## Y5InTe4, film with its surfaces parallel to the (001) planes, about 9 Å thick, orientation given in the ordered crystal's axes, with thallium in place of the outermost indium
DFT-r2SCAN results
electron work function: 3.12 eV

## Heusler Co2MnGa (Fm-3m), Mo substituting for Co, 1 in 16
r2SCAN+rVV10 results
remark: doubtful
substitutional energy: 1.27 eV

## MgCd2Hg2S5 (Imm2), (100) surface, 6.2 Å film
DFT-HSE06 results
computed minimum direct band gap: 2.005 eV

## monoclinic ScVO4 (P2/c, #13), neutral vanadium-on-Sc antisite defect, 48-atom simulation cell
DFT-HSE06 results
computed widest band gap in the vicinity of the Fermi level: 2.302 eV
computed highest occupied to lowest unoccupied eigenvalue gap: 2.302 eV
net magnetic moment of the simulation cell (spin only): 2 μ_B
maximum site-projected spin moment: 1.603 μ_B
measured: undoped ScVO4 (I41/amd): optical gap 3.49 eV (77 K, lowest band of the luminescence excitation spectrum)

## B2 PdAl, Mg replacing Pd (Mg_Pd), 1/16 substitution
SOGGA11 results
substitutional energy: 1.78 eV

## orthorhombic Ti2TaRu3 (Cmmm, #65), (010) facet, 13.0 Å thick
DFT-PBEsol results
specific surface energy: 2.59 J m⁻²

## monoclinic Ge2Si (P2/m, #10)
DFT-HSE06 results
smallest separation between two non-hydrogen atoms: 2.357 Å

## monoclinic ScAuOSe (P2_1, #4), neutral Sc vacancy (V_Sc) (site 2 of 2), 32 atoms per supercell, pure elements as reference
DFT-PBEsol results
E_form: 6.36 eV

## monoclinic Zr3Nb2N5 (C2/m, #12), neutral Nb-on-Zr antisite defect (Nb_Zr) (site 1 of 2), 30-atom simulation cell
DFT-HSE06 results
near-Fermi-level density of states (DOS, window half-width ≈ 0.4 eV): 0.237 states/eV per atom

## orthorhombic TiCu6Al (Pmm2, #25)
DFT-PBEsol results
near-Fermi-level density of states (DOS, window half-width ≈ 0.4 eV): 0.467 states/eV per atom

## In3AsSb2 (Cm)
HSEsol results
near-Fermi-level density of states (DOS, window half-width ≈ 0.4 eV): 0.296 states/eV per atom

## trigonal BaLa2Co (P-3m1, #164), (11-20) facet, 8.1 Å thick
DFT-PBEsol results
near-Fermi-level density of states (DOS, window half-width ≈ 0.2 eV): 1.305 states/eV per atom